| Crystal | Space group | Method | Remark | Result | measured |
|---|---|---|---|---|---|
| KRbMn2O3 | R-3m, #166 | CHGNet 0.3.0 (machine-learned potential) | not the ground state | G_VRH 6.73 GPa; Hill Young's modulus EH 17.16 GPa; C11 39.45 GPa; C12 25.97 GPa; C13 -2.07 GPa; C33 16.16 GPa | - |
| trigonal Se | P3121 | PET-OMat-S (machine-learned potential) | - | G_VRH 6.23 GPa; Hill Young's modulus EH 15.00 GPa; C11 8.27 GPa; C12 2.34 GPa; C13 5.67 GPa; C33 59.69 GPa | shear modulus 9.2 GPa (trigonal, isotropic value for single-crystal data), Young's modulus 23.4 GPa (hexagonal, isotropic average of single-crystal elastic constants, ultrasonics), C11 19.8 GPa (single crystal), C12 7.3 GPa (trigonal, single crystal, 298 K), C13 25.2 GPa (trigonal, single crystal, 298 K), C33 83.6 GPa (single crystal) |
| Fe3AlO6 | R3 | SevenNet-l3i5 (machine-learned potential) | - | G_VRH 88.73 GPa; Hill Young's modulus EH 214.7 GPa; C11 248.0 GPa; C12 68.88 GPa; C13 56.07 GPa; C33 252.4 GPa | - |
| CdHgBe2Se4 | P3m1, #156 | PET-OMat-S (machine-learned potential) | - | G_VRH 23.65 GPa; Hill Young's modulus EH 61.77 GPa; C11 74.45 GPa; C12 35.71 GPa; C13 35.57 GPa; C33 126.6 GPa | - |
| ZrSiO4 | Cmmm, #65 | PBE | - | G_VRH 120.5 GPa; Hill Young's modulus EH 308.0 GPa | ZrSiO4 (phase not stated): Young's modulus 195 GPa (298 K); ZrSiO4 (zircon, I41/amd): shear modulus 108.92 GPa (single crystal, 298 K, Hill average from single-crystal elastic constants, ultrasonic pulse) |
| HgMg2SeTe2 | I-4m2, #119 | PET-OMat-S (machine-learned potential) | - | G_VRH 14.06 GPa; Hill Young's modulus EH 37.43 GPa; C11 59.89 GPa; C12 21.53 GPa; C13 31.40 GPa; C33 44.62 GPa | - |
| YCo6Ge6 | P6/mmm, #191 | PET-OMat-S (machine-learned potential) | - | G_VRH 85.43 GPa; Hill Young's modulus EH 217.0 GPa; C11 263.6 GPa; C12 90.71 GPa; C13 81.47 GPa; C33 403.3 GPa | - |
| GaSe | P-6m2 | PET-MAD-S 1.6+D3(BJ) (machine-learned potential) | - | G_VRH 19.49 GPa; Hill Young's modulus EH 48.71 GPa; C11 100.1 GPa; C12 27.00 GPa; C13 10.36 GPa; C33 36.68 GPa | C11 103 GPa (295 K, ultrasound), C12 29 GPa (295 K, ultrasound), C13 12.2 GPa (Brillouin scattering), C33 34 GPa (295 K, ultrasound) |
| InBAl2Sb4 | Pm | PET-OMat-S+D3(BJ) (machine-learned potential) | - | G_VRH 28.11 GPa; Hill Young's modulus EH 72.46 GPa | - |
| Sr2HfTiO6 | Amm2, #38 | MACE-MPA-0 (machine-learned potential) | - | G_VRH 78.69 GPa; Hill Young's modulus EH 197.5 GPa; Voigt-Reuss-Hill Poisson ratio ν_VRH 0.255; polycrystalline P-wave velocity 6.236 km/s; polycrystalline shear wave velocity 3.577 km/s; Debye temperature from elastic constants 497.6 K | - |
| In3As2Sb | Imm2, #44 | PBEsol | doubtful | G_VRH 23.99 GPa; Hill Young's modulus EH 62.17 GPa; Voigt-Reuss-Hill Poisson ratio ν_VRH 0.296; Vickers hardness (empirical model) 3.623 GPa; polycrystalline P-wave velocity 3.832 km/s; polycrystalline shear wave velocity 2.064 km/s | - |
| Ba2ZrTaO6 | P4/mmm | MACE-MPA-0 (machine-learned potential) | - | G_VRH 77.25 GPa; Hill Young's modulus EH 198.2 GPa; C11 283.6 GPa; C12 88.49 GPa; C13 87.05 GPa; C33 278.9 GPa | - |
| Ga3As2Bi | I-4m2, #119 | LDA | - | G_VRH 34.27 GPa; Hill Young's modulus EH 86.72 GPa; C11 112.2 GPa; C12 29.09 GPa; C13 44.30 GPa; C33 94.60 GPa | - |
| GaScO3 | P3m1, #156 | PBE+D3(BJ) | - | G_VRH 52.34 GPa; Hill Young's modulus EH 131.8 GPa; C11 290.8 GPa; C12 106.6 GPa; C13 45.83 GPa | - |
| YAgTi2O6 | Pmn21 | SevenNet-0 (machine-learned potential) | - | G_VRH 49.22 GPa; Hill Young's modulus EH 132.2 GPa; Voigt-Reuss-Hill Poisson ratio ν_VRH 0.343; polycrystalline P-wave velocity 6.072 km/s; polycrystalline shear wave velocity 2.969 km/s; Debye temperature from elastic constants 439.2 K | - |
| HfNb2 | Fd-3m, #227 | SevenNet-l3i5 (machine-learned potential) | - | G_VRH 5.31 GPa; Hill Young's modulus EH 15.72 GPa; C11 156.0 GPa; C12 131.0 GPa; C44 2.74 GPa; Voigt-Reuss-Hill Poisson ratio ν_VRH 0.481 | - |
| MgZrAgTl | F-43m, #216 | PET-OMat-S (machine-learned potential) | - | G_VRH 20.60 GPa; Hill Young's modulus EH 56.53 GPa; C11 85.68 GPa; C12 67.54 GPa; C44 35.34 GPa; Voigt-Reuss-Hill Poisson ratio ν_VRH 0.372 | - |
| Mg2Cd2SiGeO8 | Imm2, #44 | MACE-MPA-0 (machine-learned potential) | - | G_VRH 67.38 GPa; Hill Young's modulus EH 176.8 GPa | - |
| Nb2WRuO8 | Cmm2, #35 | PET-OMat-S (machine-learned potential) | - | G_VRH 87.53 GPa; Hill Young's modulus EH 230.6 GPa | - |
| Sr2ScNbO6 | P4/mmm, #123 | MACE-MPA-0 (machine-learned potential) | - | G_VRH 84.19 GPa; Hill Young's modulus EH 212.1 GPa; C11 305.9 GPa; C12 74.44 GPa; C13 74.51 GPa; C33 268.1 GPa | - |
| zinc-blende AlSb | - | PBEsol | - | G_VRH 28.74 GPa; Hill Young's modulus EH 73.19 GPa; ΔE relative to the WZ phase -5.50 meV/atom | shear modulus 31.1 GPa (zincblende, isotropic polycrystal average), Young's modulus 83 GPa (polycrystal, 298 K) |
| Sr2ZrTaO6 | P4/mmm | MACE-MPA-0 (machine-learned potential) | - | G_VRH 75.00 GPa; Hill Young's modulus EH 195.0 GPa; C11 255.5 GPa; C12 142.1 GPa; C13 88.59 GPa; C33 310.5 GPa | - |
| In4P3Sb | Amm2, #38 | PET-MAD-S 1.6+D3(BJ) (machine-learned potential) | - | G_VRH 25.78 GPa; Hill Young's modulus EH 67.61 GPa; Voigt-Reuss-Hill Poisson ratio ν_VRH 0.311; Vickers hardness (empirical model) 3.893 GPa; polycrystalline P-wave velocity 4.298 km/s; polycrystalline shear wave velocity 2.249 km/s | - |
| cubic PbZrO3 | - | PBE | - | G_VRH 79.41 GPa; Hill Young's modulus EH 203.7 GPa; C11 293.1 GPa; C12 87.56 GPa; C44 66.78 GPa | C11 212.3 GPa (cubic perovskite, single crystal, paraelectric phase, about 151 K above the antiferroelectric transition, Brillouin light scattering), C44 62.6 GPa (cubic perovskite, single crystal, paraelectric phase, close to the antiferroelectric transition temperature, Brillouin light scattering) |
| Ag2ZnSnS4 | Pmn21 | PBEsol | - | G_VRH 18.87 GPa; Hill Young's modulus EH 51.58 GPa; relative energy E_rel (reference: I-4 structure) 10.76 meV/atom; Voigt-Reuss-Hill Poisson ratio ν_VRH 0.367; polycrystalline P-wave velocity 4.268 km/s | - |
| La2PtPdBi2 | R3m | SevenNet-0 (machine-learned potential) | - | G_VRH 23.44 GPa; Hill Young's modulus EH 63.23 GPa; C11 98.73 GPa; C12 52.40 GPa; C13 56.95 GPa; C33 97.15 GPa | - |
| Y2O3 | Pbcn, #60 | r2SCAN+rVV10 | - | G_VRH 71.90 GPa; Hill Young's modulus EH 187.7 GPa | Y2O3 (Ia-3): shear modulus 65.9 GPa (ceramic, dynamic elastic sphere resonance), Young's modulus 170 GPa (ceramic) |
| Co5AgCu2 | Pm | MACE-MPA-0 (machine-learned potential) | - | G_VRH 58.21 GPa; Hill Young's modulus EH 155.6 GPa | - |
| 3C-Ag | - | PET-OMAD-S (machine-learned potential) | - | G_VRH 40.62 GPa; Hill Young's modulus EH 108.8 GPa; C11 148.2 GPa; C12 94.60 GPa; C44 53.71 GPa; Voigt-Reuss-Hill Poisson ratio ν_VRH 0.339 | shear modulus 28.6 GPa, Young's modulus 75.8 GPa (fcc), C11 130.5 GPa (A1, single crystal, 77 K, adiabatic), C12 89.7 GPa (single crystal, 293 K, isothermal), C44 45.4 GPa (fcc, single crystal, 298 K, adiabatic), Poisson's ratio 0.38 (fcc) |
| SnSi2Ge3 | P3m1 | PET-OMat-S (machine-learned potential) | - | G_VRH 38.37 GPa; Hill Young's modulus EH 94.56 GPa; C11 110.0 GPa; C12 35.29 GPa; C13 25.35 GPa; C33 138.5 GPa | - |
| GaP | R-3m, #166 | PBEsol | - | G_VRH 52.82 GPa; Hill Young's modulus EH 129.4 GPa; relative energy E_rel (reference: Pa-3 structure) -16.25 meV/atom; Voigt-Reuss-Hill Poisson ratio ν_VRH 0.225; Vickers hardness (empirical model) 7.976 GPa | GaP (F-43m): shear modulus 56.5 GPa, Poisson's ratio 0.31 (single crystal); GaP (zincblende, F-43m): Young's modulus 142.9 GPa (isotropic polycrystal average), Knoop hardness 964 kgf/mm² |
| ZrNbB4 | P6/mmm, #191 | PET-OMAD-S (machine-learned potential) | - | G_VRH 198.6 GPa; Hill Young's modulus EH 461.5 GPa; C11 514.1 GPa; C12 58.27 GPa; C13 141.9 GPa; C33 345.9 GPa | - |